Simulation summary

- Cu3KO2 (P-3m1, No. 164): DFT (r2SCAN) direction-averaged hole mass mh (harmonic mean) 0.841 m_e
- Ga2Al3PBi4 (R3m, No. 160), fixed Ga2Al3PSb4 cell: DFT (r2SCAN) min. optical phonon freq. at Γ (imag. as negative) 23.69 cm^-1
- Ta3VCr8 (P-4m2): PET-OMat-S (machine-learned potential) incompressibility 236 GPa
- LaPtGe2Sn (I4mm, No. 107): DFT (r2SCAN) atomic volume 22.2 A^3/atom
- Cu3Ni2Zn (P6/mmm, No. 191): r²SCAN+rVV10 heat of formation 0.15 eV/atom
- AlPd2Mg2 (Immm, No. 71), +1.5% axial strain in the [001] direction: EAM (force field) (remark: doubtful: it relaxed to a cell whose proportions differ from the given one's by over 8%) atomic volume 19.3 A^3/atom
- RbCsGe2F6 (Pm, No. 6): hybrid DFT (HSE06) computed E_gap 4.99 eV
- α-quartz SiO2 (P3221), +1.5% uniaxial strain along [0001]: Tersoff (force field) atomic volume 13.8 A^3/atom; vs experiment: unstrained SiO2 (P3221): volume = 12.56 Å³/atom (298 K, diffraction)
- Fe2NaIO6 (R3, No. 146): HISS (remark: without LO-TO splitting) maximum zone-center phonon frequency (no LO-TO splitting) 763 cm^-1
- H3F2 (P1, No. 1): r²SCAN+D3(BJ) density 1.222 g cm⁻³, nearest-neighbor distance averaged over all atoms 0.932 Å, minimum first-shell distance around H 0.743 Å
- AlMgAgTe3 (Cm, No. 8): optB86b-vdW (remark: doubtful: it includes the strain energy of another functional's geometry) heat of formation -0.47 eV/atom
- Cu2Ta3 (I4/mmm, No. 139): hybrid DFT (HSE06) heat of formation 0.04 eV/atom
- Mn2SnTe4 (Cmmm): hybrid DFT (HSE06) (remark: not the ground state) heat of formation -0.43 eV/atom
- BaBO3 (P1, No. 1): DFT (r2SCAN) min. optical phonon freq. at Γ (imag. as negative) 50.73 cm^-1, relative permittivity εr (electronic contribution, averaged over directions) 2.792, n∞ (orientational average) 1.671
- ZnTi2 (P63/mmc, No. 194), fixed Ti2Al cell: AM05 computed E_gap 0.00 eV
- TiAl2ZnO6 (R3, No. 146): LDA+U static εr 15.8